[hybrid DFT (HSE06)] Cs4K3LiBr8 in R-3m: calculated band gap = 5.3 eV
[hybrid DFT (HSE06)] Sr6Au(CN2)2N3 in P2_12_12: calculated band gap = 1.9 eV
[DFT (r2SCAN)] Rb2MgPd2O6 in C2/m: calculated band gap = 1.9 eV
[hybrid DFT (HSE06)] K3CaMn2Br9 in P-3m1: calculated band gap = 4.8 eV
[hybrid DFT (HSE06)] Cs3Pa2UAs6 in C2/m: calculated band gap = 1.2 eV
[hybrid DFT (HSE06)] bassanite (Ca2(SO4)2·H2O) in C2: calculated band gap = 7.9 eV
[hybrid DFT (HSE06)] VFeNiAl in F-43m: calculated band gap = 0.0 eV
[hybrid DFT (HSE06)] SrMg2CrN4 in Pmn21: calculated band gap = 2.7 eV
[DFT (r2SCAN)] HfZrCoSi2 in C2/m: calculated band gap = 0.0 eV
[r²SCAN+rVV10] RbAgPuCl5 in C2/c: calculated band gap = 1.1 eV
[DFT (r2SCAN)] Hf5Nb in P-62m: calculated band gap = 0.0 eV
[hybrid DFT (HSE06)] BaSrAg2S2F2 in P4mm: calculated band gap = 2.4 eV
[hybrid DFT (HSE06)] Na5Y4Si4O16F in I-4: calculated band gap = 6.7 eV
[DFT (r2SCAN)] thallium tetrafluoroaluminate in P4/mmm: calculated band gap = 4.8 eV
[DFT (r2SCAN)] Na2ZnSn3 in Cm: calculated band gap = 0.0 eV
[DFT (r2SCAN)] Co3Ni2Rh in Fddd: calculated band gap = 0.0 eV
[hybrid DFT (HSE06)] CsTaWO6 in Imma: calculated band gap = 4.2 eV; vs experiment: CsTaWO6 (alloy, Fd-3m): band gap = 3.5 eV (diffuse reflectance)
[hybrid DFT (HSE06)] Ba2RhIr3O12 in C2: calculated band gap = 0.6 eV
[hybrid DFT (HSE06)] C5H6Br2N2O2 in Pnma: calculated band gap = 4.3 eV
[hybrid DFT (HSE06)] Ca2CdTeO6 in P2_1/c: calculated band gap = 3.8 eV; vs experiment: band gap = 3.9 eV (powder, diffuse reflectance)
[hybrid DFT (HSE06)] In3Te3I in Pnma: calculated band gap = 2.0 eV
[hybrid DFT (HSE06)] SrV3O7 in Pmmn: calculated band gap = 3.7 eV
[hybrid DFT (HSE06)] C10H11BrO2 in P2_1: calculated band gap = 4.1 eV
[hybrid DFT (HSE06)] Ra2TeSe2 in I4/mmm: calculated band gap = 2.0 eV
[hybrid DFT (HSE06)] arsenic dioxide in Pc: calculated band gap = 5.0 eV
[DFT (r2SCAN)] Hf3Co2IrGa3 in P-62m: calculated band gap = 0.0 eV
[hybrid DFT (HSE06)] Sn2P2Se6 in Pc: calculated band gap = 2.0 eV; vs experiment: band gap = 2.0 eV (77 K)
[DFT (r2SCAN)] Co2RuIr9 in P4/mmm: calculated band gap = 0.0 eV
[DFT (r2SCAN)] Nb2VB6 in P6/mmm: calculated band gap = 0.0 eV
[hybrid DFT (HSE06)] BiMoO4Cl in C2/m: calculated band gap = 4.3 eV
[hybrid DFT (HSE06)] K2CN4O5 in P21/c: calculated band gap = 4.3 eV
[r²SCAN+rVV10] C10H22Cl4Cu2N2 in P2_1/c: calculated band gap = 3.1 eV